compound & space group & system & functional & calculated smallest direct gap [eV] & observed \\
\hline
B3 BeSe & - & P = 6 GPa & GW (G0W0 from PBE) & 6.302 & BeSe (zincblende, F-43m) at ambient pressure: smallest direct gap = 5.5 eV (direct gap at zone centre) \\
brucite MgH2O2 & P-3m1 & +1% biaxial strain in the (0001) plane & r²SCAN+rVV10 & 5.199 & - \\
rutile F$_2$Zn & P4$_2$/mnm & P = 12 GPa & HSE06@PBE & 6.263 & F2Zn (P42/mnm) at ambient pressure: band gap = 7.0 eV \\
rock-salt BrLi & - & - & GW (G0W0 from PBEsol) & 7.364 & band gap = 7.6 eV (rock salt, mostly low-temperature values) \\
Cd$_2$SSe & P$\bar{4}$m2 & biaxially strained by -2.4% in the (001) plane & HSE06@PBE & 1.586 & - \\
HgS$_2$Zn & R3m & - & HSE06@PBE & 1.410 & - \\
CaF2 & Fm-3m & at 10 GPa & PBEsol & 8.034 & CaF2 (Fm-3m) at ambient pressure: smallest direct gap = 12.1 eV (far-UV reflectance) \\
GaInN$_2$ & R$\bar{3}$m & - & PBE & 0.702 & In0.5Ga0.5N (alloy, wurtzite, P63mc): band gap = 1.75 eV (film, 295 K, optical absorption) \\